V4Pd5 (Immm, No. 71)
functional: r2SCAN
net magnetization: 0.00 μB per atom

TlSeS2 (P1, No. 1), (010) surface plane
functional: r2SCAN+rVV10
specific surface energy: 0.17 J m-2

CrBe8Sn4Si3P16 (I-4, No. 82)
functional: r2SCAN
ΔH_f: -0.32 eV atom⁻¹

MgCd2ZnTe4 (I-42m, No. 121), spin-unpolarized
functional: r2SCAN+rVV10
calculated min. direct gap: 1.75 eV

Ta2As4O15 (P2_1, No. 4), (10-2) surface plane
functional: r2SCAN
specific surface energy: 0.72 J m-2

NiTe (R-3m, No. 166)
functional: r2SCAN+rVV10
V/N: 21.0 Å3/atom
experiment: NiTe (P63/mmc): volume = 18.45 Å³/atom (diffraction)

beta-InSe (P6_3/mmc, No. 194)
functional: HSE06
calculated min. direct gap: 1.20 eV
experiment: band gap = 1.34 eV (single crystal, 17 K, optical absorption edge)

CsBiF6 (R-3)
functional: HSE06
calculated min. direct gap: 5.53 eV
calculated band gap including spin-orbit coupling: 5.29 eV

Mg2HfZr2 (R-3m, No. 166)
functional: r2SCAN
density: 5.91 g cm⁻³
E_hull (compound itself excluded from the hull): 63 meV per atom
E_coh per atom: 4.20 eV atom⁻¹
N(E_F): 0.84 per eV per atom

V4GaC3 (P63/mmc), interstitial Ni
functional: LDA
E_b of one added Ni atom: -1.36 eV
relaxation volume of one Ni interstitial: 9.1 Å^3
change in total magnetic moment of the cell on adding one Ni atom: 0.00 Bohr magnetons

Ra2Ca2Bi2S (I4/mmm, No. 139)
functional: r2SCAN+rVV10
net magnetization: 0.00 μB per atom

As2P2S7 (P2_1/c, No. 14)
functional: HSE06
calculated E_g: 3.29 eV

Ta5Ga3 (I4/mcm, No. 140), (112) surface plane
functional: r2SCAN
specific surface energy: 2.49 J m-2

half-Heusler MnCoSb
functional: r2SCAN
remark: another defect is cheaper
lowest formation energy of an A_B + B_A antisite defect pair: 0.76 eV

Ba4Sc3O10 (I4/mmm)
functional: r2SCAN
density: 5.35 g cm⁻³
E_hull (compound itself excluded from the hull): 91 meV per atom
E_coh per atom: 5.89 eV atom⁻¹
N(E_F): 0.64 per eV per atom

Ba3SrZrN4 (P-1, No. 2), spin-unpolarized
functional: r2SCAN
V/N: 21.6 Å3/atom